Crystal; Space group; Case; Method; Volume per atom [Å3/atom]; observed
Ga3Al2Sb3Bi2; R3m; -2% isotropic strain within the (0001) plane; GGA-PBEsol; 29.1; -
ZrCl3; P63/mcm; -1.2% biaxial strain in the (10-10) plane; DFT-LDA; 23.4; unstrained ZrCl3 (C2/m): volume 40.84 Å³/atom (diffraction)